DFT results

KMgBi (P4/nmm) by HSEsol => calculated Eg (direct) 1.002 eV [lab value: band gap 0.02 eV (single crystal, 5.2 K, scanning tunnelling spectroscopy)]